Tersoff (force field) predicts that Ge13Si [R3m] (+3% biaxial strain in the (10-10) plane) has a volume of 23.5 Å³/atom.
SevenNet-0 (machine-learned potential) gives YSc2Ga3N6 [P3m1] a volume of 11.2 Å³/atom.
PET-OMAD-S (machine-learned potential) predicts that GeSi2C2Sn [Cm] (-1% uniaxial strain along [001]) has a volume of 15.0 Å³/atom.
GFN1-xTB (tight binding) gives delta-TiN (+1% uniaxial strain along [001]) a volume of 9.2 Å³/atom. Experimentally, unstrained TiN (Fm-3m) has a volume of 9.51 Å³/atom (diffraction).
DFT (PBE) gives Cs2Au2Br3Cl3 [Fmm2] (-2.4% biaxial strain in the (100) plane) a volume of 34.0 Å³/atom.
DFT (PBE) predicts that CrN [P-6m2] has a volume of 8.1 Å³/atom. As measured, CrN (Fm-3m) has a volume of 8.92 Å³/atom (diffraction).
PET-OMat-S (machine-learned potential) predicts that bcc Ta has a volume of 18.3 Å³/atom. Measurements on it find a volume of 18.06 Å³/atom (diffraction).
r2SCAN meta-GGA gives BaSrTi2O6 [P4/mmm] a volume of 12.4 Å³/atom.
GFN1-xTB (tight binding) predicts that InGaAlP3 [Imm2] has a volume of 23.1 Å³/atom.
DFT (PBEsol) gives Sc3Al2InN6 [P1] (P1 order) a volume of 10.5 Å³/atom.
PET-OMat-S+D3(BJ) (machine-learned potential) predicts that Al2Se3 [P-3m1] (+2.4% uniaxial strain along [1-100]) has a volume of 21.4 Å³/atom. Experimentally, unstrained Al2Se3 (Cc) has a volume of 24.63 Å³/atom (diffraction).
PET-OMat-S (machine-learned potential) gives NbMoN2 [P-3m1] a volume of 10.6 Å³/atom.